{"formula": "GdYN2", "sg": "P4/mmm", "case": "(110) surface, 9.8 Å film", "xc": "PBEsol", "work function [eV]": 2.91}
{"formula": "(100)-oriented orthorhombic Au3In surface", "sg": "Pmmn", "case": "4.7 Å film", "xc": "PBEsol", "work function [eV]": 4.75}
{"formula": "hexagonal Mg10CdPb", "sg": "P-62m", "xc": "PBEsol", "lattice constant a [Å]": 5.512, "lattice constant c [Å]": 10.28, "density [g/cm³]": 3.456, "mean distance to the nearest neighbour [Å]": 3.125, "shortest distance between two atoms [Å]": 3.106}
{"formula": "rhombohedral manganous oxide", "sg": "R-3m", "xc": "vdW-DF", "theoretical widest gap near the Fermi level [eV]": 1.258, "theoretical gap between filled and empty levels [eV]": 1.258, "observed": "MnO (Fm-3m): band gap = 4.1 eV (powder, O K-edge x-ray emission and absorption)"}
{"formula": "(11-20)-oriented rhombohedral ScInO3 surface", "sg": "R3c", "case": "8.1 Å film", "xc": "r²SCAN", "mean distance to the nearest neighbour [Å]": 2.053, "distance between the film's outermost nuclei [Å]": 7.350, "shortest distance between two atoms [Å]": 1.919}
{"formula": "tetragonal TcNi", "sg": "P4/mmm", "xc": "AM05", "density of states within about 0.4 eV of the Fermi level [states/eV per atom]": 1.160, "Drude plasma energy (mean over directions) [eV]": 7.316, "Drude plasma energy (in the basal plane) [eV]": 7.642, "Drude plasma energy (along c) [eV]": 6.615, "resistivity times mean free path, ρλ (mean over directions) [10⁻¹⁶ Ω m²]": 4.539, "resistivity times mean free path, ρλ (in the basal plane) [10⁻¹⁶ Ω m²]": 4.427}
{"formula": "(001)-oriented ullmannite-type NiSbSe surface", "case": "12.1 Å film", "xc": "WC", "work function [eV]": 4.61}
{"formula": "monoclinic Al6As2PSb3", "sg": "Cm", "xc": "PBEsol", "hole mass (harmonic mean over directions) [m_e]": 0.186}
{"formula": "orthorhombic Na3TaNb2O9", "sg": "Amm2", "xc": "PBEsol", "volume [Å³/atom]": 12.3}
{"formula": "YScInN3", "sg": "I4mm", "case": "(110) surface, 7.1 Å film", "xc": "PBEsol", "ionization potential [eV]": 3.82}
{"formula": "PtCuAl4", "sg": "R-3m", "case": "Sn substituting for Al (10-fold site), 1 in 16", "xc": "LDA", "density of states within about 0.4 eV of the Fermi level [states/eV per atom]": 0.336}
{"formula": "(100)-oriented orthorhombic TiIrSi2 surface", "sg": "Pmn2_1", "case": "7.9 Å film", "xc": "PBEsol", "work function [eV]": 4.75}
{"formula": "orthorhombic TiNbGe4", "sg": "F222", "xc": "r²SCAN", "formation energy [eV/atom]": -0.36}
{"formula": "orthorhombic diplatinum silicide", "sg": "Fmmm", "case": "under +1.2% of biaxial strain in the (110) plane", "xc": "PBEsol", "lattice constant a [Å]": 5.515, "lattice constant b [Å]": 5.622, "lattice constant c [Å]": 6.022}
{"formula": "CuPt-ordered InGaAs2", "xc": "HSEsol", "theoretical band gap [eV]": 0.38, "observed": "Ga0.5In0.5As (alloy): band gap = 0.8 eV (polycrystal, 100 K, direct, n = 5e16 to 2.5e18 cm-3, photoconductivity)"}
{"formula": "dhcp cobalt metal", "xc": "LDA", "magnetic moment [μB/atom]": 1.56, "observed": "Co (phase not stated): saturation moment per atom = 1.72 μB (saturation moment)"}
{"formula": "monoclinic PbSnSeS", "sg": "C2", "xc": "LDA", "density [g/cm³]": 7.096, "mean distance to the nearest neighbour [Å]": 2.831, "lattice constant a [Å]": 8.294, "lattice constant b [Å]": 8.391, "lattice constant c [Å]": 7.175, "β of the conventional cell [°]": 125.0}
{"formula": "monoclinic TiMoSi2", "sg": "P2_1/m", "xc": "PBEsol", "volume [Å³/atom]": 14.2}
{"formula": "HfMoN2", "sg": "P-6m2", "case": "(11-20) surface, 8.8 Å film", "xc": "AM05", "work function [eV]": 3.97}
{"formula": "orthorhombic ZrTiPt2Si2", "sg": "Pmn2_1", "xc": "PET-MAD-S 1.6+D3(BJ) (machine-learned potential)", "shear modulus (Hill average) [GPa]": 89.18, "Young's modulus (Hill average) [GPa]": 229.5, "Poisson's ratio (Hill average)": 0.287, "longitudinal speed of sound in a polycrystal [km/s]": 5.319, "transverse speed of sound in a polycrystal [km/s]": 2.908, "elastic Debye temperature [K]": 388.3}
{"formula": "orthorhombic SnSi2HfO8", "sg": "Pmmm", "xc": "PBEsol", "volume [Å³/atom]": 10.1}
{"formula": "(001)-oriented tetragonal FeCo2 surface", "sg": "I4/mmm", "case": "10.6 Å film", "xc": "PET-OMat-S (machine-learned potential)", "surface energy [J/m2]": 2.69}
{"formula": "(11-20)-oriented rhombohedral rubidium(I) oxide surface", "sg": "R-3m", "case": "10.7 Å film", "xc": "BLYP", "ionization potential [eV]": 2.05}
{"formula": "(111)-oriented L12 Fe3Pt surface", "case": "4.3 Å film", "xc": "r²SCAN", "remark": "doubtful: it includes the strain energy of another functional's geometry", "surface energy [J/m2]": 2.00}
{"formula": "monoclinic Zr3Ge3N8", "sg": "C2", "xc": "HSE06@PBE", "theoretical widest gap near the Fermi level [eV]": 2.925, "theoretical gap between filled and empty levels [eV]": 2.925}
{"formula": "rock-salt LaS", "sg": "Fm-3m", "case": "Se substituting for S, 3.7% Se", "xc": "PBE", "density of states within about 0.4 eV of the Fermi level [states/eV per atom]": 0.448}
{"formula": "(010)-oriented orthorhombic WMo2 surface", "sg": "Fmmm", "case": "8.9 Å film", "xc": "CHGNet 0.3.0 (machine-learned potential)", "surface energy [J/m2]": 2.04}
{"formula": "(11-20)-oriented rhombohedral Sn2SeTe surface", "sg": "R-3m", "case": "8.7 Å film", "xc": "PBEsol", "ionization potential [eV]": 4.54}
{"formula": "(11-20)-oriented 2H-gallium(III) antimonide surface", "case": "8.8 Å film", "xc": "revPBE", "ionization potential [eV]": 4.70, "observed": "GaSb (F-43m): ionisation energy = 4.8 eV (photoemission threshold)"}
{"formula": "(110)-oriented orthorhombic scandium monogermanide surface", "sg": "Cmcm", "case": "11.1 Å film", "xc": "PBEsol", "mean distance to the nearest neighbour [Å]": 2.649, "distance between the film's outermost nuclei [Å]": 9.479, "shortest distance between two atoms [Å]": 2.589}
{"formula": "(010)-oriented monoclinic CoAgAs4 surface", "sg": "P2_1/c", "case": "12.0 Å film", "xc": "PET-OMat-S (machine-learned potential)", "surface energy [J/m2]": 0.48}
{"formula": "(11-20)-oriented trigonal CoNiCu surface", "sg": "P3m1", "case": "6.2 Å film", "xc": "RPBE", "magnetic moment [μB/atom]": 0.80}